crystal	space group	case	lab value	theory	remark	result
KNaNb2O6	R3m	+3.6% shear strain between [0001] and [1-100]	-	r2SCAN	doubtful	hole conductivity effective mass (directional harmonic mean) 1.615 m₀
NbSe2	-	nanosheet, +1.2% in-plane biaxial strain	-	PBEsol	-	work function 5.61 eV
MgCu2Zn3O6	R3	-	-	PBEsol	-	total magnetic moment per atom 0.17 μB per atom
KLaRu2O6	P4/mmm, no. 123	under +6.75% shear between [100] and [001]	-	MACE-MPA-0 (machine-learned potential)	-	E(ε) − E(0) 11.07 meV/atom; τ_shear 4.103 GPa
Sr3CrTaO7	I4mm, no. 107	-	-	PBE+U	-	ΔH_f -3.17 eV per atom
Ta3Ge4Si2	C2, no. 5	-	-	WC	-	D(E) averaged from about 0.2 eV below to about 0.2 eV above E_F 0.387 states/eV per atom
SrRuO3	Cmcm, no. 63	-	SrRuO3 (orthorhombic perovskite, Pnma): density = 6518 kg/m³	PBEsol	-	theoretical density 6.641 g/cc; average nearest-neighbour interatomic distance 2.087 Å; cell length a 3.208 Å; b 9.978 Å; c 7.396 Å; smallest separation between any ruthenium atom and another atom 1.937 Å
Mg3Zn2O5	I4/mmm, no. 139	20 GPa	-	PBE	-	cell length a 2.928 Å; c 20.71 Å; theoretical density 5.306 g/cc; average nearest-neighbour interatomic distance 2.052 Å; minimum first-shell distance around Zn 2.070 Å; longest Zn–X distance (X = first-shell neighbor) 2.110 Å
Ta3Fe3S8	R-3m, no. 166	-	-	PBEsol	-	D(E) averaged from about 0.4 eV below to about 0.4 eV above E_F 0.860 states/eV per atom; spin polarisation near the Fermi level -48.75 %; largest local spin magnetic moment μ_spin 2.470 μ_B
Sn2LaTaO6	Pmm2, no. 25	-	-	PBE	-	electron effective mass m* 0.39 m₀
MgCdZn2S4	P3m1, no. 156	ordered P3m1 structure with 30% unlike-atom pairs	-	WC	doubtful: it includes the strain energy of another functional's geometry	energy difference ΔE with respect to the P3m1 arrangement having 20% dissimilar-atom pairs 2.774 meV/atom
Cd2HgZnSe4	P3m1	-	-	PBE	-	B_0 46 GPa
Sc4O3S3	P2/m, no. 10	4 GPa	-	r2SCAN	-	longest O–X distance (X = first-shell neighbor) 2.292 Å; volume strain ε_V -3.789 %
Co3Fe	Pm-3m, no. 221	-	-	LDA	-	total magnetic moment per atom 1.59 μB per atom
AgCu2Ga	F-43m	on the lattice of AgCu2Al	-	MACE-MPA-0 (machine-learned potential)	-	lowest zone-center optical phonon frequency (negative if imaginary) 116.3 1/cm
Pb4SeSTe2	P4/mmm	-	-	GFN1-xTB (tight binding)	-	polycrystalline shear modulus in the Voigt-Reuss-Hill approximation 46.38 GPa; VRH-averaged elastic modulus E 120.3 GPa; c11 309.3 GPa; c12 -7.05 GPa; c13 -4.36 GPa; c33 300.4 GPa
MgCdZnS3	P3m1, no. 156	-	-	MACE-MPA-0 (machine-learned potential)	without LO-TO splitting	highest phonon wavenumber at q = 0 (without LO–TO splitting) 315 1/cm
GeSiO4	P2, no. 3	uniaxial [001] strain of -1%	-	r2SCAN	-	lowest zone-center optical phonon frequency (negative if imaginary) 65.49 1/cm; ε_∞ (isotropic average) 2.646; direction-averaged n(0) 1.627
NbSSe	P-6m2, no. 187	ordered P-6m2 structure with 35% unlike-atom pairs	-	GFN1-xTB (tight binding)	-	D(E) averaged from about 0.4 eV below to about 0.4 eV above E_F 1.032 states/eV per atom; E − E(P3m1 ordering) -2.040 meV/atom
InAl3P4	P3m1, no. 156	+3% (11-20) biaxial strain, out-of-plane dimension fixed	-	PBEsol	-	calculated energy gap 1.24 eV
Hf2SSe3	-	nanosheet	-	PBE	doubtful	b 12.95 Å
HfTiO4	P-4m2, no. 115	-	HfTiO4 (orthorhombic alpha-PbO2 type, disordered, Pbcn): formation enthalpy = -2034 kJ/mol (powder, 298 K, oxide-melt solution calorimetry with tabulated oxide enthalpies)	BLYP	-	ΔH_f -3.36 eV per atom
MnCoPt4Al2	R-3m, no. 166	-	-	PBE	doubtful: it includes the strain energy of another functional's geometry	ΔH_f -0.60 eV per atom
LiCu3Al4O8	C2	-	-	PBEsol+D3	doubtful: it includes the strain energy of another functional's geometry	ΔH_f -2.10 eV per atom
Pt	Fm-3m	-	Poisson's ratio = 0.38 (polycrystal, 295 K), longitudinal speed of sound = 3.96 km/s (298 K), transverse speed of sound = 1.76 km/s, Debye temperature = 220 K (calorimetric, from heat capacity at moderate temperatures)	optB88-vdW	-	Poisson's ratio (Hill) 0.410; polycrystalline longitudinal sound velocity 3.839 km/s; v_t (polycrystal) 1.500 km/s; Θ_D (elastic) 201.8 K
double perovskite Cs2AgAsCl6	Fm-3m	+2.4% uniaxial strain along [001]	-	PBEsol	-	calculated minimum direct band gap 2.198 eV
diamond cubic Si	-	-	volume = 20.02 Å³/atom (300 K, diffraction)	revPBE	-	cell volume per atom 20.6 Å^3/atom
Ge7Si9	Pm, no. 6	+2.4% (010) biaxial strain, out-of-plane dimension fixed	-	PBEsol	doubtful	E(ε) − E(0) 15.24 meV/atom
NaCl-type LaSe	-	-	-	r2SCAN	-	D(E) averaged from about 0.2 eV below to about 0.2 eV above E_F 0.589 states/eV per atom; average Fermi velocity 7.050 10⁵ m/s
RuCo2PdSi8	P4/mmm, no. 123	4 GPa	-	vdW-DF	-	calculated energy gap 0.00 eV
La3Ti3Al2C2	P4mm, no. 99	-	-	AM05	-	D(E) averaged from about 0.2 eV below to about 0.2 eV above E_F 0.780 states/eV per atom
ZrTiO4	Cmmm, no. 65	biaxially strained by -0.8% in the (100) plane	-	rigid-ion Morse (force field)	-	cell volume per atom 11.5 Å^3/atom